Simulation summary

Calculations on Co4GeSi3 [Pm] with PBEsol yield an E_f of -0.53 eV/atom.

With LDA, we obtain for hexagonal ordered Hf₀.₅Zr₀.₅N [P6̄m2, #187] an E_f of -2.15 eV/atom.

When NaBi (P4/mmm) is measured, the formation enthalpy is -15.6 kcal/mol (298 K). With PET-OMat-S (machine-learned potential), we obtain for tetragonal NaBi [P4/mmm, #123] an E_f of -0.29 eV/atom.

In experiments on PtGe (Pnma), the formation enthalpy is -90.79 kJ/mol (direct synthesis calorimetry). With r²SCAN, we obtain for orthorhombic platinum monogermanide (remark: doubtful: it includes the strain energy of another functional's geometry) an E_f of -0.48 eV/atom.

With PBEsol, we obtain for orthorhombic B₅P₃As₂ [Imm2, #44] an E_f of -0.26 eV/atom.

With MACE-MPA-0 (machine-learned potential), we obtain for orthorhombic ordered Zr₀.₂₅Hf₀.₇₅O₂ [Cmmm, #65] an E_f of -3.65 eV/atom.

In experiments on NbSi2 (P6422), the formation enthalpy is -32.1 kcal/mol (298 K). Calculations on C40 niobium disilicide with PBE (remark: doubtful: it includes the strain energy of another functional's geometry) yield an E_f of -0.55 eV/atom.

Calculations on monoclinic Mo₃Ag₂ [C2/m, #12] with PBEsol yield an E_f of 0.45 eV/atom.

With MACE-MPA-0 (machine-learned potential), we obtain for orthorhombic CrCoCu [Imm2, #44] (remark: doubtful: it relaxed to a cell whose proportions differ from the given one's by over 8%) an E_f of 0.23 eV/atom.

Calculations on an isolated sheet of Hf₂Zr₂S₄Te₃Se with SevenNet-0 (machine-learned potential) yield an E_f of -1.25 eV/atom.

Calculations on FeNiB [Fmmm] with PET-OMat-S (machine-learned potential) yield an E_f of -0.26 eV/atom.

Calculations on monoclinic Sb₄SeSTe₄ [Pm, #6] with PET-MAD-S 1.6 (machine-learned potential) yield an E_f of -0.16 eV/atom.

With r²SCAN, we obtain for rhombohedral InGaO₃ [R3̄, #148] (remark: doubtful: it includes the strain energy of another functional's geometry) an E_f of -1.95 eV/atom.

Calculations on BaSr3F8 [Pm-3m] with LDA yield an E_f of -4.36 eV/atom.

Calculations on monoclinic Sb₂Y₃Al₃N₈ [Pm, #6] with PET-OMat-S+D3(BJ) (machine-learned potential) yield an E_f of -1.02 eV/atom.

With MACE-MPA-0 (machine-learned potential), we obtain for AgFeAs [P4/nmm] an E_f of -0.02 eV/atom.